Calculated properties

Yb2CuGe4O12 (space group P-1) by r²SCAN -> μ_0M_s 0.048 T
Ca3GaP3 (space group Cmce) by r²SCAN -> mean atomic volume 23.3 Å³/atom
Y6Pd2Ag (space group Immm) by r²SCAN -> 4d orbital population per Y atom (occupied states) 2.0, centroid of the occupied Y 4d PDOS (E_F = 0) -1.43 eV, 4d orbital population per Pd atom (occupied states) 9.3, centroid of the occupied Pd 4d PDOS (E_F = 0) -3.71 eV, 4d orbital population per Ag atom (occupied states) 9.7, centroid of the occupied Ag 4d PDOS (E_F = 0) -4.90 eV
CsCuWS4 (space group P21/m) by r²SCAN+rVV10 -> NN W–S separation 2.19 Å, NN Cu–S separation 2.28 Å, NN Cs–S separation 3.51 Å
Ag5InGa2 (space group Immm) by r²SCAN -> imaginary part of the dielectric constant due to interband transitions at 0.5 eV 116, imaginary part of the dielectric constant due to interband transitions at 0.75 eV 69, imaginary part of the dielectric constant due to interband transitions at 1 eV 48, imaginary part of the dielectric constant due to interband transitions at 1.25 eV 44, imaginary part of the dielectric constant due to interband transitions at 1.5 eV 28, imaginary part of the dielectric constant due to interband transitions at 2 eV 15
PdCuGa6 (space group C2/m) by r²SCAN -> electric field gradient V_zz at Pd -2.58 ×10²¹ V/m², (V_xx − V_yy)/V_zz at the Pd site 0.33, absolute value of eQV_zz/h at the palladium nucleus 41.2 MHz, highest nuclear quadrupole resonance frequency of palladium 12.1 MHz, electric field gradient V_zz at Cu -3.00 ×10²¹ V/m², (V_xx − V_yy)/V_zz at the Cu site 0.21
C2O2Cl4 (space group P21/c) by r²SCAN with spin–orbit coupling -> valence-band spin-splitting energy 0.00 meV, VB spin-splitting coefficient α 0.00 eV Å, spin-splitting energy ΔE (CB) 0.00 meV, spin-splitting strength α in the conduction band 0.00 eV Å
Mn2Zn6Ga (space group Fmmm) by r²SCAN -> net magnetic moment μ 0.00 μB/atom
Ta2InC (space group P63/mmc) by r²SCAN -> absorption cross section per unit volume of a small sphere in water from 400 to 700 nm 11 μm²/μm³, absorption cross section per unit volume of a small sphere in water from 700 to 1350 nm 6.1 μm²/μm³
Y2InN (space group Cmcm) by r²SCAN (remark: metallic, and in good metals electrons carry most of the heat) -> Pugh's ductility index (B/G) 1.42, speed of sound (longitudinal) 5.36 km s⁻¹, sound velocity v_T (shear mode) 3.23 km s⁻¹, Debye-averaged speed of sound 3.57 km s⁻¹, Θ_D 388 K, amorphous limit of the lattice thermal conductivity 0.88 W/mK
Pd6CuGa2 (space group P42/mnm) by r²SCAN -> absorption cross section per unit volume of a small sphere in water from 400 to 700 nm 21 μm²/μm³, absorption cross section per unit volume of a small sphere in water from 700 to 1350 nm 4.9 μm²/μm³
BaZrGe3O9 (space group P-6c2) by r²SCAN -> stiffness coefficient c11 140 GPa, stiffness coefficient c12 59.4 GPa, stiffness coefficient c13 74.6 GPa, stiffness coefficient c33 175 GPa, stiffness coefficient c44 38.4 GPa
C12H10Br2Te (space group I41) by r²SCAN+rVV10 -> 4p orbital population per Br atom (occupied states) 5.4, occupied Br 4p band centre relative to the VBM -1.08 eV
Ca2RuF8 (space group C2/m) by r²SCAN -> convex hull distance ΔE_hull 0.0 meV/atom, cohesive energy E_c 4.82 eV atom⁻¹, mass per unit volume 3.73 g/cm3
Dy6FeSb2 (space group P-62m) by r²SCAN+rVV10 -> E_form -0.65 eV atom⁻¹
HfAuZn2 (space group Cmcm) by r²SCAN -> absolute value of eQV_zz/h at the zinc nucleus 4.52 MHz, highest nuclear quadrupole resonance frequency of zinc 1.35 MHz
Na2MgH4 (space group I41/acd) by r²SCAN -> m_e* (∥ ab) 0.57 m_e, electron effective mass along c 0.76 m_e
Sc2InGe2 (space group P4/mbm) by r²SCAN -> nearest-neighbour spacing d(Ge–Ge) 2.48 Å, NN In–Ge separation 2.80 Å, NN Sc–Ge separation 2.81 Å
NbNiIn (space group I4mm) by r²SCAN -> calculated bandgap energy 0.00 eV
C13H19AlCl2N2 (space group C2/c) by HSE06 -> calculated lowest direct bandgap 4.66 eV, bandgap calculated with spin–orbit coupling (SOC) 4.66 eV
SrAgGa2Al (space group I-4m2) by r²SCAN -> Sr 4d partial density of states at the Fermi level per eV per Sr atom 0.32, Ag 4d partial density of states at the Fermi level per eV per Ag atom 0.069, Ga 4s partial density of states at the Fermi level per eV per Ga atom 0.028, Ga 4p partial density of states at the Fermi level per eV per Ga atom 0.41, Al 3p partial density of states at the Fermi level per eV per Al atom 0.21
spinel CoFe2O4 (space group Fd-3m) by r²SCAN+U -> slope of E_g versus pressure -21.5 meV/GPa, calculated dE_g/d ln V 3.94 eV, calculated dE_g^dir/d ln V 2.14 eV, normalized volume derivative of the magnetic moment, (V/M)(dM/dV) 0.12, bulk modulus 183 GPa [observed: bulk modulus 185.7 GPa (single crystal, from measured single-crystal elastic constants)]
V6Mn7 (space group R-3m) by r²SCAN -> average Bader volume of V 12.0 Å3, average Bader volume of Mn 13.6 Å3
CsHgCl3 (space group P32) by r²SCAN+rVV10 -> Pugh's ductility index (B/G) 2.17, speed of sound (longitudinal) 2.46 km s⁻¹, sound velocity v_T (shear mode) 1.31 km s⁻¹, Debye-averaged speed of sound 1.47 km s⁻¹, Θ_D 139 K, amorphous limit of the lattice thermal conductivity 0.29 W/mK